Computed values

According to PBEsol, iron(II,III) sulfide (Fe3S4) in Fd-3m (under an applied pressure of 5 GPa) (remark: doubtful) has a magnetic moment of 0.25 μB/atom. At the r2SCAN+rVV10 level, Fe2Pd3Cu in P4/mmm shows a magnetic moment of 1.20 μB/atom. According to optB88-vdW, FeTl3 in P42/mnm has a magnetic moment of 0.56 μB/atom. At the WC level, Ru2FePd5 in I4/mmm (remark: not the ground state) shows a magnetic moment of 0.46 μB/atom. According to PBEsol, PrMn2SiGe in Cmcm (remark: doubtful) has a magnetic moment of 1.04 μB/atom. At the PBEsol level, Ni3Pb in Pm-3m (in the unit cell of Pt3Pb) shows a magnetic moment of 0.00 μB/atom. At the PBEsol+SOC level, L21 CrCo2Al (-1% biaxial strain parallel to (001)) shows a magnetic moment of 0.75 μB/atom. Measurements on unstrained CrCo2Al (Fm-3m) find a saturation moment per atom of 0.388 μB. At the r2SCAN level, Ti2CoGa in F-43m (remark: doubtful) shows a magnetic moment of 0.50 μB/atom. According to PBEsol+SOC, YVCu2Te4 in P2/m has a magnetic moment of 0.27 μB/atom. At the r2SCAN+rVV10 level, Co2Ni2Ga3Hg in Fmmm shows a magnetic moment of 0.31 μB/atom. At the r2SCAN level, TiAu2 in I4/mmm (+1.2% biaxial strain in the (100) plane) shows a magnetic moment of 0.19 μB/atom. According to MVS, MnCoPtNi in Pmmm (+1.5% biaxial (001) strain at constant perpendicular cell length) has a magnetic moment of 1.73 μB/atom. At the HSE06 level, MnRuPdAl in F-43m (in the unit cell of MnRuNiAl) shows a magnetic moment of 1.09 μB/atom. According to rMS-RPBEl, CsEuS2 in P63/mmc has a magnetic moment of 1.50 μB/atom. At the HISS level, CaMnF6 in R-3 (-3% uniaxial deformation along [0001]) shows a magnetic moment of 0.38 μB/atom. At the OFR2 level, FeRhCoSi in F-43m shows a magnetic moment of 1.26 μB/atom. At the r2SCAN+D3(BJ) level, Ti2PdAl3 in R-3m (on the lattice of Zr2PdAl3) shows a magnetic moment of 0.41 μB/atom. According to r2SCAN+rVV10, RhCu2 in P-62m has a magnetic moment of 0.17 μB/atom. According to WC, L12-ordered Ni3Co has a magnetic moment of 0.93 μB/atom. In the lab, Ni3Co (alloy, Fm-3m) shows a saturation moment per atom of 0.9625 μB (magnetic induction). At the r2SCAN level, rock-salt chromium monocarbide shows a magnetic moment of 0.94 μB/atom. According to r2SCAN-L, MnFe2Ni in I4/mmm (+2% biaxial strain in the (001) plane) has a magnetic moment of 1.34 μB/atom. At the HSE06 level, Ni3AgN in Pm-3m shows a magnetic moment of 0.26 μB/atom. At the PBEsol level, Eu2AgMg in Amm2 shows a magnetic moment of 3.68 μB/atom. At the r2SCAN+rVV10 level, Ni5Pd3Ag2 in C2 shows a magnetic moment of 0.47 μB/atom.